Calculated properties

ordered In<sub>0.2</sub>Al<sub>0.8</sub>As<sub>0.2</sub>Sb<sub>0.8</sub> (R3m), +1.5% uniaxial strain along [11-20], other dimensions held by rSCAN -> calculated minimum direct energy gap 0.182 eV
NaBC (P6<sub>3</sub>/mmc) by HSEsol -> calculated minimum direct energy gap 1.888 eV, median energy of optical transitions 4.276 eV
AuBaH<sub>3</sub> (R3m) by HSE12s -> calculated minimum direct energy gap 3.506 eV, hole effective mass m<sub>h</sub>* harmonically averaged over directions 1.079 m_e
Mg<sub>3</sub>Cd<sub>3</sub>Se<sub>5</sub>Te (P3m1) by evGW0@r²SCAN -> calculated minimum direct energy gap 2.356 eV
GaZnAsS (R3m), +2.25% biaxial strain in the (0001) plane by HSE -> calculated minimum direct energy gap 1.848 eV
HfCdN<sub>2</sub> (R-3m), -1.6% biaxial strain in the (0001) plane by HSE -> calculated minimum direct energy gap 3.291 eV, total energy per atom referenced to zero strain 10.20 meV atom⁻¹, average in-plane normal stress (+ tensile, − compressive) -8.044 GPa
Ag<sub>2</sub>TeI<sub>4</sub> (I4/m), -1.6% biaxial strain in the (100) plane by HSE -> calculated minimum direct energy gap 2.429 eV, total energy per atom referenced to zero strain 1.340 meV atom⁻¹, average in-plane normal stress (+ tensile, − compressive) -0.349 GPa
Zn2SnSeS3 (Cm) by GW (G₀W₀@PBEsol) -> calculated minimum direct energy gap 2.608 eV
orthorhombic MoO<sub>3</sub>, on the lattice of TeO3 by SOGGA11 -> calculated minimum direct energy gap 0.503 eV; vs measured: MoO3 (orthorhombic alpha-MoO3, Pnma): smallest direct gap 3.2 eV (nanostructure, diffuse reflectance spectroscopy)
CdAgSbO<sub>4</sub> (I-4), on the lattice of AgZnSbO4 by r²SCAN -> calculated minimum direct energy gap 0.668 eV
BiLiOSe (P4/nmm), -2.25% biaxial strain in the (001) plane by GGA-PBEsol -> calculated minimum direct energy gap 1.618 eV
ordered In<sub>0.25</sub>Al<sub>0.75</sub>P<sub>0.25</sub>As<sub>0.75</sub> (Pmm2) by HSE -> calculated minimum direct energy gap 2.041 eV
HgCuAuSiS<sub>4</sub> (I-4) by DFT-LDA -> calculated minimum direct energy gap 0.155 eV
rhombohedral AlCl3 (R-3) by DD-RSH-CAM -> calculated minimum direct energy gap 9.041 eV
InGaSSe (P3m1), +0.75% biaxial strain in the (0001) plane by HSE06+D3(BJ) -> calculated minimum direct energy gap 1.255 eV
CsNaCl2 (P4/nmm) by PBEsol0 -> calculated minimum direct energy gap 6.692 eV
LuScInF7 (Amm2) by WC -> calculated minimum direct energy gap 4.423 eV
ordered GaTe<sub>0.125</sub>Se<sub>0.875</sub> (P3m1), +0.75% uniaxial strain along [11-20] by MVS -> calculated minimum direct energy gap 2.015 eV
AlScO<sub>3</sub> (P2<sub>1</sub>/m), -1.5% biaxial strain in the (100) plane by SCAN0 -> calculated minimum direct energy gap 8.099 eV
chalcopyrite AlAgTe<sub>2</sub> by MN12-SX -> calculated minimum direct energy gap 2.130 eV; vs measured: band gap 2.3 eV
ordered Cd<sub>0.6</sub>Hg<sub>0.4</sub>S<sub>0.8</sub>Te<sub>0.2</sub> (Imm2), at 4 GPa by r²SCAN50 -> calculated minimum direct energy gap 3.147 eV
PtSnHfSe<sub>6</sub> (R3), +2.4% biaxial strain in the (0001) plane by vdW-DF3-opt2 (remark: doubtful: the gap is so narrow that the bands may be crossed or inverted) -> calculated minimum direct energy gap 0.503 eV
Cu<sub>8</sub>SF<sub>6</sub> (R-3) by r²SCAN+D4 -> calculated minimum direct energy gap 0.416 eV
ZrRb<sub>2</sub>Cl<sub>2</sub>I<sub>4</sub> (C2/m), +1% biaxial strain in the (001) plane by r²SCAN+D3(BJ)-ATM+SOC -> calculated minimum direct energy gap 2.253 eV
TeAsBr (P63mc), on the lattice of TeAsCl by DD-r²SCANH -> calculated minimum direct energy gap 1.326 eV
Cd<sub>6</sub>SeS<sub>3</sub>Te<sub>2</sub> (C2), +1.2% shear strain between [100] and [010] by CAM-B3LYP -> calculated minimum direct energy gap 4.080 eV
double perovskite La<sub>2</sub>MgGeO<sub>6</sub> by HSE -> calculated minimum direct energy gap 6.229 eV
ordered Ba<sub>0.8</sub>Sr<sub>0.2</sub>Te (R-3m) by HSE -> calculated minimum direct energy gap 2.824 eV
GaCdCuTe<sub>3</sub> (Cm) by HSE -> calculated minimum direct energy gap 0.946 eV
Se<sub>4</sub>O<sub>9</sub> (R-3), -3% biaxial strain in the (0001) plane by r²SCAN+D3(BJ) -> calculated minimum direct energy gap 2.375 eV
Sr2CaSe3 (P-3m1) by PBEsol+D3(BJ) -> calculated minimum direct energy gap 2.698 eV
Lu2HfO5 (C2/c) by HLE16 -> calculated minimum direct energy gap 5.114 eV